Simulation summary

zinc blende aluminum phosphide
functional: WC
electron effective mass: 0.31 m0

rhombohedral Ag1 Co1 (R-3m, rhombohedral), (10-10) face, thickness t = 4.7 Å
functional: r²SCAN
computed electronic band gap: 0.0 eV

trigonal Ge3 Si1 Sn2 (P3m1, trigonal), neutral native Ge interstitial, 24-atom host supercell, chemical potentials taken from the elemental phases
functional: rev-vdW-DF2
remark: doubtful: it includes the strain energy of another functional's geometry
formation energy: 2.8 eV

graphite (carbon) (P6$_3$/mmc, hexagonal), sheet, layer count 1
functional: optB88-vdW
energy of cleavage: 0.4 J/m2

hexagonal Al1 Pb1 Zr4 (P-6m2, hexagonal)
functional: PBE
remark: doubtful: it includes the strain energy of another functional's geometry
ΔH$_f$: -0.2 eV/atom

monoclinic C5 W6 (C2/m, monoclinic)
functional: PBEsol
DOS within ~0.4 eV of E$_F$: 0.342 states/eV per atom
modulus of rigidity (Hill average): 212.5 GPa
polycrystalline Young's modulus (Hill): 537.6 GPa
ν (Hill average): 0.265
longitudinal sound velocity v$_l$ (polycrystalline): 6.397 km/s
transverse wave speed c$_T$ in a polycrystalline solid: 3.617 km/s

rock salt lithium hydride, (001) face, thickness t = 10.1 Å
functional: RPBE
electron affinity (EA): 1.6 eV

monoclinic arsenic triselenide (P2$_1$/c, monoclinic)
functional: r2SCAN+rVV10
computed electronic band gap: 1.0 eV
experiment: band gap = 1.99 eV (single crystal, 10 K, electroabsorption)

gallium bismuthide, (110) film, thickness ≈ 11 Å, Sb substituted for the outermost Bi
functional: PBEsol
mean NN distance: 2.691 Å
thickness d from the bottommost to the topmost atom: 9.233 Å
distance from a substituted site to the nearest host atom in the film: 2.662 Å

monoclinic ordered In$_{0.75}$Ga$_{0.25}$As$_{0.5}$Sb$_{0.5}$ (Cm, monoclinic), (010) face, thickness t = 11.0 Å
functional: r²SCAN
electron affinity (EA): 4.1 eV

orthorhombic Ba1 Hf1 O6 Pb1 Sr1 (Pmmm, orthorhombic)
functional: PBE
remark: doubtful: it includes the strain energy of another functional's geometry
energy relative to the composition-weighted average of Ba$_2$HfPbO$_6$ and Sr$_2$HfPbO$_6$ in their P4/mmm forms: 1.042 meV/atom

orthorhombic ordered Hf$_{0.25}$Zr$_{0.75}$O$_2$ (Pmm2, orthorhombic), vanadium replacing Zr (site 2 of 2), substitution level 1/6
functional: r²SCAN
cell parameter a: 3.514 Å
lattice parameter b: 7.264 Å
unit-cell edge length c: 5.225 Å
average distance from the dopant site to its 4 nearest neighbors: 1.855 Å
ΔV$_{atom}$/V$_{atom}$: -0.894 %